Calculated properties

MACE-MPA-0 (machine-learned potential) gives intermetallic RuCuTi2 [P4/mmm] a polycrystalline shear modulus in the Voigt-Reuss-Hill approximation of 55.43 GPa, an E_Hill of 147.3 GPa, a c11 of 226.4 GPa, a c12 of 125.1 GPa, a c13 of 114.5 GPa and a c33 of 160.2 GPa. GFN1-xTB (tight binding) gives As1 Ga2 In1 P2 [P3m1] a polycrystalline shear modulus in the Voigt-Reuss-Hill approximation of 32.65 GPa, an E_Hill of 84.54 GPa, a c11 of 114.7 GPa, a c12 of 46.02 GPa, a c13 of 41.21 GPa and a c33 of 131.0 GPa. PET-OMat-S (machine-learned potential) predicts that C1 Ca1 P2 [R-3m] has a polycrystalline shear modulus in the Voigt-Reuss-Hill approximation of 6.02 GPa, an E_Hill of 16.91 GPa, a c11 of 36.56 GPa, a c12 of 18.92 GPa, a c13 of 26.42 GPa and a c33 of 59.34 GPa. DFT-PBEsol predicts that Cd1 S2 Se1 Zn2 [I-4m2] has a polycrystalline shear modulus in the Voigt-Reuss-Hill approximation of 25.23 GPa, an E_Hill of 67.39 GPa, a c11 of 109.8 GPa, a c12 of 35.73 GPa and a c13 of 58.06 GPa. DFT-PBEsol gives indium phosphide (ε_biax = +0.75% in the (111) plane) a polycrystalline shear modulus in the Voigt-Reuss-Hill approximation of 32.27 GPa, an E_Hill of 82.84 GPa, a total energy per atom referenced to zero strain of 1.093 meV per atom, an avg. in-plane stress (+ = tension) of 0.989 GPa and an isotropic Poisson ratio (VRH) of 0.284. Experiment gives unstrained InP (F-43m) a shear modulus of 33 GPa, a Young's modulus of 95 GPa (polycrystal) and a Poisson's ratio of 0.36. PET-OMAD-S (machine-learned potential) gives FeAsS [P21/c] a polycrystalline shear modulus in the Voigt-Reuss-Hill approximation of 111.2 GPa, an E_Hill of 267.2 GPa, an isotropic Poisson ratio (VRH) of 0.201, a longitudinal sound speed in the polycrystalline material of 6.775 km s⁻¹, a transverse sound velocity v_t of the polycrystalline aggregate of 4.143 km s⁻¹ and a Debye temperature Θ_D from the average sound velocity of 566.3 K. DFT-PBEsol predicts that Cs3RbBr4 [Pm-3m] has a polycrystalline shear modulus in the Voigt-Reuss-Hill approximation of 5.89 GPa, an E_Hill of 15.33 GPa, a maximum phonon frequency at Γ (simulation cell) of 82.18 1/cm, a ΔH_mix relative to RbBr (Fm-3m) and CsBr (Fm-3m) of 6.384 meV per atom, an isotropic Poisson ratio (VRH) of 0.300 and a longitudinal sound speed in the polycrystalline material of 2.363 km s⁻¹. DFT-PBEsol gives A15 Mo3Ge [Pm-3n] a polycrystalline shear modulus in the Voigt-Reuss-Hill approximation of 129.3 GPa, an E_Hill of 332.5 GPa, a c11 of 471.7 GPa, a c12 of 152.3 GPa, a c44 of 112.2 GPa and an isotropic Poisson ratio (VRH) of 0.286. DFT-PBE gives C2 Hf1 Si1 [P-4m2] a polycrystalline shear modulus in the Voigt-Reuss-Hill approximation of 43.16 GPa, an E_Hill of 119.2 GPa, a c11 of 308.6 GPa, a c12 of 60.20 GPa, a c13 of 123.7 GPa and a c33 of 272.3 GPa. DFT-PBEsol predicts that B2NP [P3m1] has a polycrystalline shear modulus in the Voigt-Reuss-Hill approximation of 191.3 GPa, an E_Hill of 446.0 GPa, a c11 of 461.8 GPa, a c12 of 91.23 GPa, a c13 of 62.37 GPa and a c33 of 664.9 GPa. PET-OMat-S (machine-learned potential) predicts that the zirconium tungsten aluminum carbide ZrW3Al2C2 [P3m1] has a polycrystalline shear modulus in the Voigt-Reuss-Hill approximation of 94.28 GPa, an E_Hill of 240.6 GPa, a c11 of 285.0 GPa, a c12 of 101.5 GPa, a c13 of 140.1 GPa and a c33 of 277.3 GPa. DFT (LDA) gives intermetallic LaSn2Pb [P4/mmm] a polycrystalline shear modulus in the Voigt-Reuss-Hill approximation of 31.25 GPa, an E_Hill of 80.89 GPa, a maximum phonon frequency at Γ (simulation cell) of 144.1 1/cm, a ΔH_mix relative to LaPb3 (Pm-3m) and LaSn3 (Pm-3m) of 6.288 meV per atom, an isotropic Poisson ratio (VRH) of 0.294 and a longitudinal sound speed in the polycrystalline material of 3.432 km s⁻¹. DFT-r2SCAN gives C1 N1 Nb1 Ru1 [R3m] a polycrystalline shear modulus in the Voigt-Reuss-Hill approximation of 86.82 GPa, an E_Hill of 234.8 GPa, a c11 of 580.4 GPa, a c12 of 218.8 GPa, a c13 of 153.5 GPa and a c33 of 308.5 GPa. DFT-PBEsol predicts that gallium nitride (external pressure of 9 GPa) has a polycrystalline shear modulus in the Voigt-Reuss-Hill approximation of 107.3 GPa, an E_Hill of 278.3 GPa, a c11 of 384.1 GPa, a c12 of 169.2 GPa and a c13 of 129.8 GPa. Experimentally, GaN (P63mc) at ambient pressure has a C13 of 106 GPa (single crystal, 300 K). Experimentally, GaN (hexagonal, P63mc) at ambient pressure has a shear modulus of 121 GPa (Voigt average of measured single-crystal stiffnesses) and a Young's modulus of 305 GPa (Voigt average of measured single-crystal stiffnesses). Experimentally, GaN (wurtzite, P63mc) at ambient pressure has a C11 of 390 GPa and a C12 of 145 GPa. DFT-PBEsol gives YScAlN3 [P3m1] a polycrystalline shear modulus in the Voigt-Reuss-Hill approximation of 122.8 GPa, an E_Hill of 306.6 GPa, a c11 of 372.2 GPa, a c12 of 131.2 GPa and a c13 of 97.87 GPa. PET-OMAD-S (machine-learned potential) gives rock-salt zirconium nitride [Fm-3m] a polycrystalline shear modulus in the Voigt-Reuss-Hill approximation of 134.1 GPa, an E_Hill of 339.1 GPa, a c11 of 530.4 GPa, a c12 of 94.76 GPa, a c44 of 95.86 GPa and a maximum phonon frequency at Γ (simulation cell) of 501.6 1/cm. When it is measured, the shear modulus is 159 GPa (NaCl type), the Young's modulus is 495 GPa (fcc), the C11 is 471 GPa (295 K, neutron scattering), the C12 is 88 GPa (rock salt) and the C44 is 138 GPa (295 K, neutron scattering). DFT-PBEsol predicts that ordered Ge0.125Si0.875 [R3m] has a polycrystalline shear modulus in the Voigt-Reuss-Hill approximation of 60.69 GPa, an E_Hill of 148.9 GPa, a c11 of 179.3 GPa, a c12 of 51.14 GPa and a c13 of 41.85 GPa. PET-OMAD-S (machine-learned potential) gives intermetallic RuPd3 [Pm-3m] a polycrystalline shear modulus in the Voigt-Reuss-Hill approximation of 99.26 GPa, an E_Hill of 259.4 GPa, a maximum phonon frequency at Γ (simulation cell) of 225.4 1/cm, an alloy formation energy referenced to the Fm-3m phases of palladium and ruthenium of 191.8 meV per atom, an isotropic Poisson ratio (VRH) of 0.307 and a longitudinal sound speed in the polycrystalline material of 5.379 km s⁻¹. PET-OMAD-S (machine-learned potential) predicts that the scandium titanium boride Sc2TiB6 [R-3m] has a polycrystalline shear modulus in the Voigt-Reuss-Hill approximation of 201.0 GPa, an E_Hill of 451.9 GPa, a maximum phonon frequency at Γ (simulation cell) of 826.8 1/cm, a ΔH_mix relative to TiB2 (P6/mmm) and ScB2 (P6/mmm) of 1.997 meV per atom, an isotropic Poisson ratio (VRH) of 0.124 and a longitudinal sound speed in the polycrystalline material of 10.80 km s⁻¹. PET-OMAD-S (machine-learned potential) predicts that AgGaTe2 [I-42d] has a polycrystalline shear modulus in the Voigt-Reuss-Hill approximation of 17.35 GPa, an E_Hill of 46.23 GPa, a c11 of 61.86 GPa, a c12 of 39.34 GPa, a c13 of 38.42 GPa and a c33 of 57.93 GPa. DFT-PBEsol gives As1 Ga1 In2 P2 [I-4m2] a polycrystalline shear modulus in the Voigt-Reuss-Hill approximation of 34.37 GPa, an E_Hill of 88.13 GPa, a c11 of 119.9 GPa, a c12 of 28.92 GPa and a c13 of 52.09 GPa. DFT-PBEsol gives A15 trimolybdenum silicide [Pm-3n] a polycrystalline shear modulus in the Voigt-Reuss-Hill approximation of 142.1 GPa, an E_Hill of 362.6 GPa, a c11 of 507.1 GPa, a c12 of 151.6 GPa, a c44 of 122.2 GPa and an isotropic Poisson ratio (VRH) of 0.276. Experimentally, it has a Young's modulus of 304.11 GPa, a C11 of 505 GPa (single crystal, nanoindentation) and a C44 of 130 GPa (single crystal, nanoindentation). DFT-r2SCAN gives double perovskite Cs2AgAsBr6 a polycrystalline shear modulus in the Voigt-Reuss-Hill approximation of 11.97 GPa, an E_Hill of 31.36 GPa, a c11 of 45.29 GPa, a c12 of 18.47 GPa and a c44 of 11.10 GPa. DFT-PBEsol predicts that tetragonal potassium bifluoride has a polycrystalline shear modulus in the Voigt-Reuss-Hill approximation of 15.03 GPa, an E_Hill of 38.48 GPa, a c11 of 52.47 GPa, a c12 of 25.29 GPa and a c13 of 15.07 GPa.